First-principles data

When Pb2Y2ZnW2O12 (space group R-3) (+1% biaxial strain in the (0001) plane) is calculated with r²SCAN, the average volume per atom is 12.8 A^3/atom.

We ran r²SCAN on intermetallic Li3Sn (space group Fm-3m) and found that its average volume per atom is 17.5 A^3/atom.

We ran r²SCAN on ordered Mg0.2Zn0.8O (space group Immm) ((001) in-plane biaxial strain of +2%) (remark: doubtful) and found that its harmonic mean of the directional hole effective masses is 0.894 m0.

We ran DD-PBE0 on CsRbLi2Br4 (space group Imm2) (+2.4% shear strain between [100] and [010]) and found that its calculated min. direct gap is 6.944 eV.

We ran r²SCAN+SOC on lead iron tantalum oxide (Pb2FeTaO6) (space group Pmm2) (remark: not the ground state; doubtful: the gap is so narrow that the bands may be crossed or inverted) and found that its calculated band gap is 0.14 eV.

We ran HSE06 on intermetallic HfPd6Sn (space group P4/mmm) (remark: doubtful: it includes the strain energy of another functional's geometry) and found that its E_f is -0.88 eV per atom.

When hcp Ru is calculated with PET-OMAD-S (machine-learned potential), the average volume per atom is 13.3 A^3/atom. As measured, it has a volume of 13.57 Å³/atom (diffraction).

We ran HSE12s+SOC on intermetallic MgScIr4 (space group F-43m) (under uniaxial strain of +0.5% in the [111] direction) and found that its calculated band gap is 0.00 eV.